{"formula": "La5Sn3", "sg": "No. 140", "xc": "DFT (r2SCAN)", "ρλ along the worst axis [×10⁻¹⁶ Ω m²]": 57.6, "current spin polarization [%]": 16}
{"formula": "TiNbMoPd", "sg": "No. 99", "xc": "DFT (r2SCAN)", "titanium 3d density of states at the Fermi energy per eV per titanium atom": 0.94, "niobium 4d density of states at the Fermi energy per eV per niobium atom": 1.00, "molybdenum 4d density of states at the Fermi energy per eV per molybdenum atom": 0.33, "palladium 4d density of states at the Fermi energy per eV per palladium atom": 0.31}
{"formula": "Al23B50", "sg": "No. 2", "xc": "DFT (r2SCAN)", "V/N [Å^3/atom]": 8.6}
{"formula": "AuZnBi", "sg": "No. 166", "xc": "r2SCAN+rVV10", "average Bader volume of Au [Å^3]": 25.0, "average Bader volume of Zn [Å^3]": 14.8, "average Bader volume of Bi [Å^3]": 29.0}
{"formula": "Sc2W2C3", "sg": "No. 12", "xc": "DFT (r2SCAN)", "electric field gradient Vzz at Sc [×10²¹ V/m²]": -3.32, "electric field gradient asymmetry η at the scandium nucleus": 0.48, "Sc quadrupolar coupling magnitude [MHz]": 17.7, "highest NQR transition frequency for Sc [MHz]": 3.70, "electric field gradient Vzz at W [×10²¹ V/m²]": -30.2, "electric field gradient asymmetry η at the tungsten nucleus": 0.40}
{"formula": "MgAl2Te3Se", "sg": "P1", "xc": "r2SCAN+rVV10", "electron density-of-states effective mass [m0]": 0.48, "effective density of states at the conduction band edge at room temperature [cm^-3]": 8.3e+18, "energy offset of the second conduction band from the first [eV]": 0.33, "effective mass of a hole (m*h) [m0]": 1.1, "hole DOS mass mdh [m0]": 4.8, "300 K effective density of valence-band states NV [cm^-3]": 2.7e+20}
{"formula": "LaYRh4In2", "sg": "P-6m2", "xc": "DFT (r2SCAN)", "V/N [Å^3/atom]": 20.0}
{"formula": "AlRhO3", "sg": "No. 194", "xc": "DFT (r2SCAN)", "energy separation ΔE to the next valence band [eV]": 0.00}
{"formula": "K3NpPu3S8", "sg": "R-3m", "xc": "r2SCAN+rVV10", "mean Bader effective charge QB of K [e]": 0.82, "mean Bader effective charge QB of Np [e]": 2.02, "mean Bader effective charge QB of Pu [e]": 1.83, "mean Bader effective charge QB of S [e]": -1.25}
{"formula": "Cs2BaCdBr6", "sg": "P21/c", "xc": "r2SCAN+rVV10", "formation energy from the elements [eV/atom]": -1.88}
{"formula": "ScMgZn", "sg": "No. 194", "xc": "DFT (r2SCAN)", "ε2 at 0.5 eV excluding the intraband (Drude) term": 44, "ε2 at 0.75 eV excluding the intraband (Drude) term": 21, "ε2 at 1 eV excluding the intraband (Drude) term": 16, "ε2 at 1.25 eV excluding the intraband (Drude) term": 11, "ε2 at 1.5 eV excluding the intraband (Drude) term": 13, "ε2 at 2 eV excluding the intraband (Drude) term": 16}
{"formula": "InAsSe3", "sg": "Cmc21", "xc": "r2SCAN+rVV10 shifted to the HSE06 gap", "calculated absorption threshold measured from the band-gap energy [eV]": 0.57, "threshold energy for direct absorption of 10 per micrometer [eV]": 2.04, "α at 589 nm (direct transitions only) [per μm]": 16, "ideal solar conversion efficiency of a 0.5 micron thick PV cell without phonon-assisted absorption [%]": 16.5}
{"formula": "Pd14PtAg", "sg": "No. 38", "xc": "DFT (r2SCAN)", "total DOS at the Fermi energy calculated with SOC [per eV per atom]": 1.29}
{"formula": "BaAs2", "sg": "No. 14", "xc": "r2SCAN+rVV10", "effective electron mass at 9° to the c direction [m0]": 0.26, "electron effective mass along [010] [m0]": 0.53, "effective electron mass at 9° to the a* axis [m0]": 0.95}
{"formula": "Ca3Mg11", "sg": "No. 71", "xc": "DFT (r2SCAN)", "plasma frequency ωp [eV]": 4.31, "root-mean-square Fermi velocity [×10⁵ m/s]": 5.84, "product of resistivity and mean free path [×10⁻¹⁶ Ω m²]": 16.5, "minimum plasma frequency [eV]": 4.05, "ħω_p (max) [eV]": 4.73, "figure of merit ρλ along the optimal transport axis [×10⁻¹⁶ Ω m²]": 14.3}
{"formula": "Ba2Pt3ZnSn4", "sg": "No. 115", "xc": "DFT (r2SCAN)", "calculated fundamental gap including spin–orbit effects [eV]": 0.00}
{"formula": "NOF", "sg": "No. 19", "xc": "r2SCAN+rVV10 shifted to the HSE06 gap", "n∞": 1.61, "electronic dielectric constant": 2.58, "n(589 nm)": 1.64, "double refraction at long wavelengths": 0.267, "refractive-index anisotropy at 589 nm": 0.292, "Abbe value": 28}
{"formula": "La6SiSe2S3", "sg": "No. 12", "xc": "hybrid DFT (HSE06)", "calculated bandgap [eV]": 0.00}
{"formula": "CaMn2O6", "sg": "C2/m", "xc": "r2SCAN+U", "formation energy from the elements [eV/atom]": -1.89}
{"formula": "ordered SnSe0.25S0.75", "sg": "No. 6", "xc": "r2SCAN+rVV10", "in-plane conduction-band effective mass [m0]": 0.21, "electron density-of-states effective mass [m0]": 0.48, "effective density of states at the conduction band edge at room temperature [cm^-3]": 8.3e+18, "energy offset of the second conduction band from the first [eV]": 0.66, "effective mass of a hole (m*h) [m0]": 0.58, "effective hole mass in the layer plane [m0]": 0.39}
{"formula": "CsNaSnF6", "sg": "No. 149", "xc": "DFT (r2SCAN)", "energy separation ΔE to the next valence band [eV]": 0.00}
{"formula": "Fe(NH3)2C2O4", "sg": "C2/c", "xc": "r2SCAN+U+rVV10", "bandgap pressure coefficient αP [meV/GPa]": -110, "calculated hydrostatic deformation potential of the gap (dE_g/dlnV) [eV]": 2.47, "calculated change in the smallest direct energy gap per unit volumetric strain [eV]": 2.56, "logarithmic derivative of the magnetic moment with respect to volume": -0.04, "bulk modulus of elasticity [GPa]": 22.4}
{"formula": "Hf5Ge3P", "sg": "No. 193", "xc": "DFT (r2SCAN)", "ratio of absorption cross-section to particle volume for a small sphere suspended in water at wavelengths of 400 to 700 nm [μm²/μm³]": 12, "ratio of absorption cross-section to particle volume for a small sphere suspended in water at wavelengths of 700 to 1350 nm [μm²/μm³]": 4.8}
{"formula": "LiGaGe", "sg": "No. 186", "xc": "DFT (r2SCAN)", "V/N [Å^3/atom]": 17.1, "experiment": "volume = 17.07 Å³/atom (diffraction)"}